GGA-PBEsol gives wolframite-type scandium tantalate a shortest O–X distance (X in the first shell) of 1.897 Å and a distance from O to its farthest first-shell neighbor of 2.161 Å.
HSE06@PBE predicts that rhombohedral B2MgO6Zr (space group R-3, No. 148) has a computed band gap E_g of 6.37 eV.
Experiment gives Te (P3121) a highest zone-centre phonon of 142 cm⁻¹ (crystalline tellurium, Raman scattering). TPSS gives trigonal Te (space group P3121) (remark: without LO-TO splitting) a highest Γ-point phonon frequency of 133 cm⁻¹.
PET-OMat-S (machine-learned potential) predicts that trigonal Ge3Si4Sn5 (space group P3m1, No. 156) has a mean atomic volume of 27.6 Å³ per atom.
SevenNet-l3i5 (machine-learned potential) gives cubic CaGeMg (space group F-43m, No. 216) a shear modulus (VRH average) of 26.94 GPa, an E_Hill of 68.07 GPa, a C11 of 88.34 GPa, a C12 of 27.74 GPa, a C44 of 24.90 GPa and a ν_H of 0.263.
GGA-PBEsol gives monoclinic AlGaIn2S6 (space group Cm, No. 8) a reciprocal of the direction-averaged inverse hole effective mass of 0.914 mₑ.
GGA-PBE gives orthorhombic Ca3InNi3 (space group Pnma, No. 62) a lattice constant a of 16.27 Å, a cell length b of 4.080 Å and a c of 8.991 Å.
HSE gives trigonal HgS2Zn (space group P3m1, No. 156) (using the HgZnSe2 cell parameters) a computed band gap E_g of 1.00 eV.
LDA gives rhombohedral CSi6Sn (space group R3m, No. 160) a mean atomic volume of 18.1 Å³ per atom.
GGA-PBEsol predicts that W3MoSi8 (space group P2/m) has an electronic density of states near the Fermi level (within about 0.4 eV) of 0.126 states/eV per atom.
MACE-MPA-0 (machine-learned potential) predicts that trigonal Pb3Se9Ti2Zr (space group P-3m1, No. 164) has a mean atomic volume of 27.1 Å³ per atom.
GGA-PBEsol predicts that trigonal Re7Ta3 (space group P3m1, No. 156) (4 GPa) has an electronic density of states near the Fermi level (within about 0.2 eV) of 0.914 states/eV per atom.